Calculated properties

cubic strontium ferrate(IV), (111) in-plane biaxial strain of +1% by CHGNet 0.3.0 (machine-learned potential) => E_strained − E_unstrained 1.568 meV per atom, direction-averaged in-plane stress σip (positive for tension) 2.102 GPa
K2Na2PoSe (No. 129) by r²SCAN => electron effective mass 0.22 mₑ
ScGaB2O6 (R-3) by SevenNet-0 (machine-learned potential) => frequency of the lowest Γ-point optical mode (negative values denote imaginary frequencies) 197.5 cm⁻¹
C3H6N2S (P21/c), at 0.5 GPa by HSE06+D3(BJ) (remark: without LO-TO splitting) => ω_max(Γ) 3596 cm⁻¹
TlSe-type In0.5Ga0.5Se, relaxed from I4cm by HSE (remark: doubtful: it includes the strain energy of another functional's geometry) => formation energy -0.61 eV per atom
C9H6FNO3Te (P-1) by rVV10 (remark: doubtful) => harmonic mean of the directional hole effective masses 2.630 mₑ
SiN2 (No. 205), uniaxial strain ε = +1.2% along [001] by GFN1-xTB (tight binding) => E_strained − E_unstrained 2.195 meV per atom, uniaxial stress (tension positive) 7.517 GPa
La3PdNi2 (No. 123) by GGA-PBEsol => formation energy -0.36 eV per atom
ScZrBi (No. 139), (110) in-plane biaxial strain of -3% by GGA-PBEsol => atomic volume 22.4 A^3/atom
CaPdAgPb2 (No. 119) by GGA-PBEsol => D(E) averaged from about 0.2 eV below to about 0.2 eV above EF 0.488 states/eV per atom
KCN (Cc) by HSE => computed direct gap Eg,dir 7.102 eV, median ħω of optical transitions 11.65 eV
LiAuH2S2 (Pm) by r²SCAN => computed direct gap Eg,dir 1.067 eV
Co8Pd3 (No. 12) by SevenNet-0 (machine-learned potential) => formation energy 0.06 eV per atom
SnO2 (I4/m), +1.12% shear strain between [100] and [001] by HSE06@PBE => computed energy gap 3.60 eV [measured: SnO2 (P42/mnm): band gap = 3.7 eV (n-type)]
Li2IrBr2Cl4 (No. 2), (001) in-plane biaxial strain of +1% by r²SCAN+D3(BJ) => maximum first-shell Br–neighbour separation r_max 2.749 Å, out-of-plane strain ε⊥ for the (001) orientation -0.567 %
SnBrI (No. 62), (001) in-plane biaxial strain of +0.5% by rVV10 => harmonic mean of the directional hole effective masses 0.552 mₑ, E_strained − E_unstrained 0.137 meV per atom, direction-averaged in-plane stress σip (positive for tension) 0.120 GPa
TiP-type HfAs (P63/mmc), +2% biaxial strain in the (0001) plane by GGA-PBEsol => reflectance R at λ = 589 nm 47.31 %, index of refraction at 589 nm 2.791, optical constant k at λ = 589 nm 2.611, index of refraction at 193 nm 1.867, optical constant k at λ = 193 nm 2.413
Ta7Pt6 (No. 166) by BEEF-vdW => computed energy gap 0.00 eV
CsCl-type CoSi (Pm-3m), spins alternating (001) planes by WC => magnetic moment 0.00 μB/atom
LiLa2FeO6 (No. 148), uniaxial strain ε = -1.5% along [0001] by HSE (remark: not the ground state) => harmonic mean of the directional hole effective masses 1.462 mₑ, maximum local spin moment 2.705 μB, E_strained − E_unstrained 1.825 meV per atom, uniaxial stress (tension positive) -3.509 GPa
ZrTaPt8 (No. 65), in the unit cell of ZrTaAu8 by HSE => D(E) averaged from about 0.2 eV below to about 0.2 eV above EF 0.976 states/eV per atom
Hf2ReS3Se3 (No. 8), (001) in-plane biaxial strain of +1%, no out-of-plane cell relaxation by rVV10 => D(E) averaged from about 0.2 eV below to about 0.2 eV above EF 0.239 states/eV per atom, E_strained − E_unstrained 1.454 meV per atom, direction-averaged in-plane stress σip (positive for tension) 1.033 GPa
Hf2FePtSb2 (I-42d), +2.4% biaxial strain in the (001) plane, other dimensions held by GGA-PBEsol (remark: doubtful: two programs disagree under PBEsol) => E_strained − E_unstrained 23.67 meV per atom
In4Al2N5P (No. 156) by vdW-DF3-opt2 => formation energy -0.36 eV per atom
C24H20Si (No. 114), (110) in-plane biaxial strain of +1% by r²SCAN+D3(BJ) (remark: doubtful: the cell isn't fully relaxed) => computed energy gap 4.25 eV
La3CP (No. 63) by r²SCAN+SOC => formation energy -0.78 eV per atom
LaYRe2CSi2 (No. 8) by HSE => atomic volume 18.0 A^3/atom
In8N7Sb (No. 115) by PET-OMAD-S (machine-learned potential) (remark: without LO-TO splitting) => ω_max(Γ) 535 cm⁻¹
C6H8N10O10 (No. 2), (001) in-plane biaxial strain of +1%, no out-of-plane cell relaxation by PET-OMAD-S+D3(BJ) (machine-learned potential) => E_strained − E_unstrained 0.378 meV per atom, direction-averaged in-plane stress σip (positive for tension) 0.607 GPa
Ru6PtNi2 (No. 164), pressurized to 6 GPa by LDA (VWN) => D(E) averaged from about 0.2 eV below to about 0.2 eV above EF 1.254 states/eV per atom
magnesium titanate (MgTiO3) (No. 63) by rigid-ion Morse (force field) (remark: without LO-TO splitting) => ω_max(Γ) 789 cm⁻¹ [measured: MgTiO3 (R-3): highest zone-centre phonon = 714 cm⁻¹ (powder, 293 K, Raman spectroscopy)]
Ba2CdS3 (No. 164) by TASK => computed direct gap Eg,dir 3.447 eV